Relaxed structures from a DFT study of InGaZnO4 (R3m) with Lu on 6.25% of the In sites (7.7×10²⁰ cm⁻³); crystal with Ga and Zn in separate layers, periodic array of neutral dopants, at the undoped r2SCAN lattice

They can include metastable forms, forms that only their symmetry keeps from distorting, and reference structures, such as a clean host or a free molecule. Many lattices were held, and may come from another functional.

A doped cell (16 Ga, 15 In, 1 Lu, 64 O and 16 Zn atoms), relaxed in r2SCAN on the undoped crystal's lattice:
112
Lattice="-6.6213 3.8228 8.5883 6.6213 3.8228 8.5883 0 7.6456 -8.5883" pbc="T T T"
O 0.008 7.651 -6.101
O -0.002 3.815 -4.11
O -1.59 6.652 -4.121
O 1.661 6.696 -4.11
O -3.311 9.633 -4.121
O -0.006 9.554 -4.111
O 3.311 9.551 -4.113
In 0.014 7.645 -3.023
O 0.009 5.729 -1.973
O -1.667 8.595 -2.005
O 1.661 8.611 -1.973
Zn 0 5.734 -0.004
Zn -1.659 8.599 -0.04
Zn 1.657 8.604 0
Zn 4.964 8.604 0
O 0.006 1.915 0.547
O -1.663 4.781 0.546
O -3.311 7.646 0.55
O 3.311 7.639 0.547
O -0.006 7.651 0.546
O -4.968 10.504 0.546
O -1.654 10.504 0.546
O 1.658 4.777 0.554
O 1.679 10.526 0.569
O 4.942 10.526 0.569
Ga 0.004 1.914 2.522
O -1.647 2.872 2.488
O 1.657 2.868 2.515
Ga -1.656 4.781 2.522
Ga 1.655 4.779 2.522
O -3.311 5.734 2.516
O -0.001 5.735 2.494
O 3.311 5.732 2.515
Ga -3.311 7.646 2.517
Ga -0.003 7.645 2.522
Ga 3.311 7.641 2.522
O -4.966 8.601 2.516
O -1.655 8.601 2.516
O 1.656 8.592 2.487
O 4.966 8.592 2.487
Ga -4.964 10.511 2.522
Ga -1.657 10.511 2.522
Ga 1.642 10.505 2.528
Ga 4.98 10.505 2.528
O -3.311 11.467 2.494
O -0.008 11.473 2.488
O 3.311 11.468 2.667
O -4.974 4.78 4.478
O -1.647 4.78 4.478
O 1.65 4.782 4.475
O 4.971 4.782 4.475
O -3.311 7.646 4.474
O 0.002 7.638 4.478
O 3.311 7.652 4.478
O -1.661 10.519 4.478
O 1.59 10.475 4.467
O 0.006 13.377 4.478
Lu 3.311 11.468 5.416
In 1.654 2.866 5.534
In -3.311 5.735 5.539
In 3.311 5.736 5.534
In -4.965 8.601 5.539
In -1.656 8.601 5.539
In -1.649 2.88 5.565
In 0 5.734 5.556
In 1.648 8.59 5.565
In 4.974 8.59 5.565
In -3.311 11.469 5.556
In -0.014 11.468 5.565
O -3.311 3.834 6.616
O 0.011 3.823 6.616
O 3.311 3.823 6.589
O -4.964 6.691 6.603
O -1.657 6.691 6.603
O 1.661 6.68 6.616
O 4.96 6.68 6.616
O -3.311 9.555 6.603
O -0.009 9.552 6.616
O 3.311 9.57 6.584
O -1.661 12.434 6.616
O 1.667 12.417 6.584
Zn 3.311 3.823 8.541
Zn 3.311 9.561 8.548
Zn 1.659 12.422 8.548
Zn -3.311 3.823 8.585
Zn 0.003 3.823 8.588
Zn 6.618 3.823 8.588
Zn -4.963 6.692 8.57
Zn -1.659 6.692 8.57
Zn 1.657 6.687 8.588
Zn 4.965 6.687 8.588
Zn -3.311 9.553 8.57
Zn 0 9.557 8.585
O -3.311 5.738 9.142
O -0.006 5.738 9.135
O -1.658 8.6 9.142
O 1.663 8.604 9.134
O 0.006 11.474 9.134
O 3.311 5.707 9.158
Ga -3.311 5.734 11.11
Ga -0.004 5.736 11.11
Ga 3.311 5.75 11.116
O -1.657 6.691 11.104
O 1.647 6.694 11.076
Ga -1.655 8.602 11.11
Ga 1.656 8.604 11.11
O 0.001 9.558 11.083
Ga 0.003 11.468 11.11
In -1.654 6.689 14.123
In 0 9.557 14.144
In 1.649 6.702 14.153
O -0.011 7.646 15.204
